Simulation summary

## Ga2B3N5 [Cm]
PET-MAD-S 1.6 (machine-learned potential) results
formation energy: -0.81 eV/atom

## Ti$_3$Mo [Immm]
PBEsol results
volume: 16.1 Å³/atom

## ScMnAsO [P4/nmm], up-down-up-down spin configuration
HSE06 results
largest spin moment on one atom: 3.891 μB

## Cd$_3$HgZn$_4$Te$_8$ [R3m]
PBEsol results
electron effective mass: 0.05 m_e

## LiAl$_2$TaO$_6$ [R$\bar{3}$]
RPA@r2SCAN results
formation energy: -3.01 eV/atom

## TiPt$_2$S$_3$Se$_3$ [R3]
TASK results
remark: doubtful
hole mass (harmonic mean over directions): 1.335 m_e

## Ge$_3$Se$_4$ [Pbam]
MACE-MPA-0 (machine-learned potential) results
formation energy: -0.20 eV/atom

## HgV$_2$O$_6$ [Amm2]
PBEsol results
calculated smallest direct gap: 1.141 eV

## K2Ga3 [I4/mmm]
PBEsol results
formation energy: -0.16 eV/atom

## Cu$_2$SiS$_2$Te [Imm2]
r2SCAN results
hole mass (harmonic mean over directions): 0.368 m_e
shear modulus (Hill average): 35.47 GPa
Young's modulus (Hill average): 91.95 GPa
Poisson's ratio (Hill average): 0.296
longitudinal speed of sound in a polycrystal: 5.066 km/s

## C$_{14}$H$_8$S$_2$ [P2$_1$/c], pressurized to 8 GPa
r2SCAN+D4 results
hole mass (harmonic mean over directions): 1.276 m_e

## CuAgGa$_2$S$_3$Te [Cm]
sX-LDA results
calculated band gap: 0.92 eV

## Ag4Zn2TiGeTe8 [C2]
r2SCAN results
electron effective mass: 0.18 m_e

## Ti2AgAl3 [P63/mmc]
SCAN results
density of states within about 0.4 eV of the Fermi level: 0.558 states/eV per atom
spin polarisation near the Fermi level: -28.26 %
largest spin moment on one atom: 0.772 μB

## ordered Mo$_{0.5}$W$_{0.5}$N$_2$ [P$\bar{6}$m2], under biaxial strain of +1% in the (11$\bar{2}$0) plane
PBEsol results
hole mass (harmonic mean over directions): 0.421 m_e
energy relative to the unstrained cell: 4.883 meV/atom
mean in-plane stress, positive in tension: 8.505 GPa

## C$_{17}$H$_{22}$B$_{10}$ [P$\bar{1}$], pressurized to 1.5 GPa
PBEsol+D3(BJ) results
remark: doubtful
hole mass (harmonic mean over directions): 3.225 m_e

## LaClAt$_2$ [R3m]
rev-vdW-DF2 results
calculated smallest direct gap: 1.929 eV

## NaLiRaSnSe$_4$ [I$\bar{4}$], under biaxial strain of -1.6% in the (001) plane
HSE06 results
calculated smallest direct gap: 3.032 eV
median energy of the optical transitions: 6.490 eV
energy relative to the unstrained cell: 3.007 meV/atom
mean in-plane stress, positive in tension: -1.013 GPa

## Al$_2$SSe$_2$ [I4$_1$md]
HSE06 results
calculated smallest direct gap: 3.605 eV
hole mass (harmonic mean over directions): 0.523 m_e

## MnCo$_4$Al$_2$Cd [Pmmm]
PBEsol results
bulk modulus: 185 GPa

## ordered GaTe$_{0.5}$Se$_{0.5}$, freestanding sheet
r2SCAN results
remark: doubtful
electron affinity: 4.05 eV

## Br$_3$F [Cmc2$_1$], pressurized to 4 GPa
rev-vdW-DF2 results
electron effective mass: 0.35 m_e

## AgCuBrI [P3m1]
PET-OMat-S (machine-learned potential) results
bulk modulus: 34 GPa

## TaNb$_5$W$_4$Mo$_2$ [I4mm]
PET-OMat-S (machine-learned potential) results
formation energy: -0.06 eV/atom

## Ni2Au3CuSn6 [P-31m], +1% biaxial strain in the (0001) plane, other dimensions held
r2SCAN results
energy relative to the unstrained cell: 2.536 meV/atom
mean in-plane stress, positive in tension: 2.124 GPa

## ordered BiSe$_{1.75}$S$_{0.25}$ [Cm]
r2SCAN+D3(BJ) results
hole mass (harmonic mean over directions): 0.258 m_e

## LiBSe2 [I-42d], -0.5% uniaxial strain along [001]
r2SCAN results
hole mass (harmonic mean over directions): 0.390 m_e
median energy of the optical transitions: 6.383 eV
energy relative to the unstrained cell: 0.070 meV/atom
uniaxial stress, positive in tension: -0.208 GPa

## C$_{12}$H$_4$Cl$_4$S$_4$ [P2$_1$/c], pressurized to 1 GPa
rVV10 results
volume: 13.8 Å³/atom
experiment: C12H4Cl4S4 (P21/c) at ambient pressure: volume 14.94 Å³/atom (123 K, diffraction)

## Sr3PbH2 [Cmcm]
HSE06 results
formation energy: -0.63 eV/atom

## Ta$_4$Al$_2$CN [P$\bar{3}$1m]
PET-OMat-S (machine-learned potential) results
bulk modulus: 184 GPa

## ZnMoF6 [P4/mmm], P4/mmm order with 33% unlike pairs
PBEsol results
magnetic moment: 0.22 μB/atom

## CdAc$_2$O$_4$ [I4/mmm]
PBEsol results
formation energy: -2.54 eV/atom